Computed values

| crystal | space group | case | functional | remark | result | experiment |
|---|---|---|---|---|---|---|
| rutile-type zirconia | - | -0.75% biaxial strain parallel to (001) | PBE | - | cell volume per atom 13 A^3/atom | unstrained ZrO2 (P21/c): volume 11.72 Å³/atom (diffraction) |
| barium indium tantalate | #123 | - | PBEsol | - | cell volume per atom 14 A^3/atom | - |
| ordered Mo0.5W0.5S2 | - | 2D form | HSE06 | - | calculated minimum direct band gap 2.374 eV | - |
| KMnH3 | Pm-3m | - | PBEsol | doubtful | orientationally averaged effective hole mass (harmonic average) 0.715 m_e | - |
| ScTeCl | - | sheet, +3.6% uniaxial strain in its plane, at right angles to a shortest lattice vector | LDA | - | lattice constant a 4.253 Å; b lattice parameter 6.145 Å; mean nearest-neighbor separation 2.414 Å; separation of the outermost nuclei along the surface normal 5.543 Å; shortest bond length from Te to its first coordination sphere 2.776 Å; first-shell Te bond distance (max.) 2.787 Å | - |
| Pt3PdSi4 | #6 | - | MACE-MPA-0 (machine-learned potential) | without LO-TO splitting | highest-frequency Γ mode without LO–TO splitting 362 cm⁻¹ | - |
| CaZn3S4 | #156 | - | PBEsol | - | enthalpy of formation -1.0 eV per atom | - |
| Li4TaBiV2O12 | #146 | +0.8% biaxial strain parallel to (0001) | MACE-MPA-0 (machine-learned potential) | - | ΔE vs. the undeformed cell 0.820 meV/atom; average in-plane stress (σxx + σyy)/2 (tensile > 0) 1.529 GPa | - |
| LiBeAs | P4/nmm | - | PBE | - | cell volume per atom 15 A^3/atom | volume 14.57 Å³/atom (diffraction) |
| PtCo5Pd2 | P3m1 | - | MACE-MPA-0 (machine-learned potential) | - | bulk modulus K 196 GPa | - |
| MoSeTe | R3m | - | GW (G₀W₀@PBE) | - | calculated minimum direct band gap 1.608 eV | - |
| Ge2SnN4 | #6 | - | PET-OMat-S (machine-learned potential) | - | elastic-constant Debye temperature TD 441.0 K | - |
| La4MgOS6 | P63mc | +2% uniaxial strain along [0001] | r2SCAN | - | cell volume per atom 23 A^3/atom | - |
| beta-tin nitride | #176 | - | PBE+D3 | doubtful | second-order elastic constant C44 35.92 GPa; Poisson's ratio (Hill) 0.345; hardness (Vickers, empirical estimate) 5.369 GPa; isotropic aggregate VP 5.146 km s⁻¹; aggregate shear-wave velocity VS 2.502 km s⁻¹; elastic-constant Debye temperature TD 324.1 K | Sn3N4 (γ, spinel, Fd-3m): Vickers hardness 11 GPa |
| ordered Sn0.25Ge0.25Si0.5O2 | #71 | [001]–[100] shear strain: +1.5% | PBEsol | - | calculated minimum direct band gap 2.447 eV | - |
| ordered W0.5Mo0.5Te2 | - | 2D form | optB88-vdW | - | ionization potential 4.9 eV | - |
| Pt3IrGeSi3 | #6 | - | MACE-MPA-0 (machine-learned potential) | without LO-TO splitting | highest-frequency Γ mode without LO–TO splitting 382 cm⁻¹ | - |
| ordered Sn0.5Ge0.5 | #216 | under 6 GPa pressure | r2SCAN | - | calculated minimum direct band gap 0.323 eV | - |
| V2MnFe | #123 | - | r2SCAN | doubtful | N(E) within ~0.2 eV of EF 0.729 states/eV per atom; avg. Fermi velocity vF 3.056 10⁵ m/s; spin polarisation near the Fermi level 42.09 %; maximum atom-resolved spin moment 1.728 Bohr magnetons | - |
| TiNbRu2 | #123 | - | PBEsol | - | elastic-constant Debye temperature TD 421.4 K | - |
| BaSnZr2O6 | #123 | - | WC | doubtful: it includes the strain energy of another functional's geometry | enthalpy of formation -2.9 eV per atom | - |
| Mn2NiGaN | #123 | - | PBEsol | - | cell volume per atom 11 A^3/atom | - |
| ordered Cd0.5Zn0.5Se | #160 | - | HSE06@PBE | - | calculated band gap Eg 1.6 eV | Cd0.5Zn0.5Se (alloy, F-43m): band gap 2.1 eV (experimental value quoted from Adachi's 2009 compilation) |
| BaPbSr2Hf4O12 | #139 | +0.5% biaxial strain parallel to (001) | r2SCAN | - | lattice strain Δd/d0 of the (001) planes -0.241 % | - |
| SrCaPI | Pmm2 | - | optB88-vdW | - | enthalpy of formation -1.3 eV per atom | - |
| NaLi2CuO2 | #107 | (001) plane strained biaxially by +3%, remaining dimensions unchanged | LDA | - | calculated minimum direct band gap 2.731 eV | - |
| Ag3Al5 | #123 | +3% biaxial strain parallel to (001) | LDA | - | N(E) within ~0.2 eV of EF 0.352 states/eV per atom | - |
| alpha-NiS | P63/mmc | +2.4% biaxial strain in the (0001) plane | PET-OMat-S (machine-learned potential) | - | lowest Γ-point phonon frequency excluding acoustic modes (imaginary reported as negative) 74.21 cm⁻¹ | - |
| antiperovskite Cr3PtN | - | +2.4% biaxial strain parallel to (111) | PBE | - | lattice constant a 3.878 Å; D_calc 10.41 g/cm³; mean nearest-neighbor separation 2.092 Å; shortest bond length from N to its first coordination sphere 1.939 Å; first-shell N bond distance (max.) 1.939 Å; lattice strain Δd/d0 of the (111) planes -1.755 % | unstrained Cr3PtN (Pm-3m): a = 3.879 Å (experimental column of Table 9.1) |
| Li2SbNbO6 | #38 | - | HSE06 | - | calculated band gap Eg 3.0 eV | - |
| ordered In0.25Ga0.75Te0.375Se0.625 | #156 | - | HSE06@PBE | - | calculated minimum direct band gap 1.058 eV | - |
| ferric oxide | #167 | -4.5% biaxial strain parallel to (0001) | PBEsol | - | N(E) within ~0.2 eV of EF 0.718 states/eV per atom; spin polarisation near the Fermi level -96.70 %; maximum atom-resolved spin moment 0.935 Bohr magnetons; average in-plane stress (σxx + σyy)/2 (tensile > 0) -15.96 GPa | unstrained Fe2O3 (α, corundum, R-3c): ordered moment 5 μB (for Fe) |